Simulation summary

* LaZn3As3 [Ama2, #40]: r²SCAN EFG Vzz (La) 3.24 ×10²¹ V/m², quadrupole asymmetry parameter for lanthanum 0.03, La quadrupolar coupling constant CQ (absolute value) 16.1 MHz, highest NQR transition frequency for La 3.46 MHz
* Rh2CrSi [I4/mmm, #139]: r²SCAN largest sphere-integrated spin magnetic moment 2.74 Bohr magnetons
* AmSiBO5 [P31, #144]: r²SCAN magnetisation μ0M 0.79 T
* ScNiRuP2 [I-4m2, #119]: r²SCAN mean Bader effective charge QB of Sc 1.61 e, mean Bader effective charge QB of Ni 0.04 e, mean Bader effective charge QB of Ru -0.33 e, mean Bader effective charge QB of P -0.66 e
* NiPd2Se4 [C2/m]: r²SCAN volume 18.4 A^3/atom
* C8H12Br2O [P-1, #2]: r²SCAN+rVV10 shortest C–H bond length 1.09 Å, shortest C–O bond length 1.44 Å, shortest C–Br bond length 1.99 Å
* NbCr2B4 [Immm]: r²SCAN optical absorption per unit volume of a small spherical particle in water between 400 and 700 nm 14 μm²/μm³, optical absorption per unit volume of a small spherical particle in water between 700 and 1350 nm 4.3 μm²/μm³
* Sc5In3 [P63/mcm]: r²SCAN real part of the relative permittivity at 633 nm -4.4, imaginary dielectric function ε2(633 nm) 12
* ScF3 [P6/mmm]: r²SCAN shifted to the HSE06 gap refractive index in the long-wavelength limit 1.39, high-frequency relative permittivity 1.92, real part of the complex refractive index at 589 nm 1.39, static electronic birefringence 0.001, double refraction for 589 nm light 0.001, νd 75 [lab value: ScF3 (Pm-3m): refractive index 1.401 (at 589 nm, only one index listed)]
* La3UO6Cl3 [P63/m, #176]: r²SCAN calculated direct gap Eg,dir with spin-orbit coupling included 1.66 eV
* C19H17ClO [P21, #4]: HSE06 calculated E_gap 4.12 eV
* Pt2MnGa [P4/mmm, #123]: r²SCAN ε2^inter(3 eV) 16, ε2^inter(5 eV) 7.9
* orthorhombic copper zinc silicon selenide: r²SCAN hole mass along the a-axis 0.33 m0, hole effective mass along c 1.7 m0, hole effective mass along [010] 2.2 m0
* Ag2Cr3TaS8 [P2/m, #10]: r²SCAN effective mass of electrons 0.99 m0
* HfRuIr2 [P4/mmm, #123]: r²SCAN Hf 5d PDOS per atom integrated over occupied states 3.0, barycentre of the filled part of the Hf 5d band referenced to the Fermi energy -3.07 eV, Ru 4d PDOS per atom integrated over occupied states 7.3, barycentre of the filled part of the Ru 4d band referenced to the Fermi energy -2.40 eV, Ir 5d PDOS per atom integrated over occupied states 7.9, barycentre of the filled part of the Ir 5d band referenced to the Fermi energy -3.04 eV
* ZrAl3-type MgPd3: r²SCAN absorptive part ε2 of the interband dielectric function averaged from 800 to 2500 nm 42
* Cu2FeInS4 [I-42m, #121]: r²SCAN shortest Fe–S bond length 2.29 Å, shortest Cu–S bond length 2.30 Å, shortest In–S bond length 2.48 Å
* CuScS2 [C2/m]: r²SCAN volume 18.2 A^3/atom [lab value: CuScS2 (P3m1): volume 18.40 Å³/atom (diffraction)]
* Ca2Au3Zn4Ga [P-4m2, #115]: r²SCAN Au 5d PDOS per atom integrated over occupied states 9.8, barycentre of the filled part of the Au 5d band referenced to the Fermi energy -5.01 eV, Zn 3d PDOS per atom integrated over occupied states 10, barycentre of the filled part of the Zn 3d band referenced to the Fermi energy -7.58 eV, Ga 4s PDOS per atom integrated over occupied states 1.6, barycentre of the filled part of the Ga 4s band referenced to the Fermi energy -6.22 eV
* TiMo2Ge6 [C222, #21]: r²SCAN CIE L* 79, CIELAB a* -1, yellowness (b*) 3, CIE 1976 a,b chroma 3
* TiNbAu4 [P4/mmm]: r²SCAN Nb quadrupolar coupling constant CQ (absolute value) 34.1 MHz, highest NQR transition frequency for Nb 5.68 MHz
* Rb2RuBrCl5 [I4mm, #107]: r²SCAN+rVV10 E(VB) − E(VB−1) in the spin channel of the valence-band maximum 0.02 eV
* NaAgO [I4/mmm, #139]: r²SCAN mean Bader effective charge QB of Na 0.86 e, mean Bader effective charge QB of Ag 0.34 e, mean Bader effective charge QB of O -1.20 e
* Ti2PtCu [P4/mmm, #123]: r²SCAN ωp 5.08 eV, root mean square (RMS) electron velocity on the Fermi surface 4.15 ×10⁵ m/s, ρ·λ 8.44 ×10⁻¹⁶ Ω m², minimum plasma energy ħω_p 5.00 eV, ħω_p (max) 5.26 eV, resistivity × MFP along the best axis 8.23 ×10⁻¹⁶ Ω m²
* ZnGa9Al2 [P4/mmm]: r²SCAN real part of the relative permittivity at 633 nm -54, imaginary dielectric function ε2(633 nm) 19
* ZnGeF4 [P-1, #2]: r²SCAN+rVV10 density of states effective mass of holes 3.7 m0, Nv at 300 K 1.8e+20 per cm³, energy separation ΔE to the next valence band 0.78 eV
* C32H36Br2N4 [P-1, #2]: r²SCAN+rVV10 mean Bader effective charge QB of C 0.12 e, mean Bader effective charge QB of H 0.05 e, mean Bader effective charge QB of N -1.31 e, mean Bader effective charge QB of Br -0.07 e
* C5H10ErNO8 [P21, #4]: HSE06 (remark: 4f levels left out) calculated direct band gap 6.44 eV
* Ba5Pt2In [Immm, #71]: r²SCAN R(450 nm) 22 %, R(550 nm) 39 %, R(633 nm) 48 %, R(650 nm) 49 %
* Mn2PdN [Pmmn, #59]: r²SCAN ωp 2.74 eV, root mean square (RMS) electron velocity on the Fermi surface 3.63 ×10⁵ m/s, ρ·λ 25.9 ×10⁻¹⁶ Ω m², minimum plasma energy ħω_p 2.39 eV, ħω_p (max) 2.92 eV, resistivity × MFP along the best axis 23.7 ×10⁻¹⁶ Ω m²
* manaksite (KNaMnSi4O10): r²SCAN+U E(VB) − E(VB−1) in the spin channel of the valence-band maximum 0.83 eV
* MgCoSi2 [Cmcm, #63]: r²SCAN shortest Co–Si bond length 2.33 Å, shortest Mg–Co bond length 2.48 Å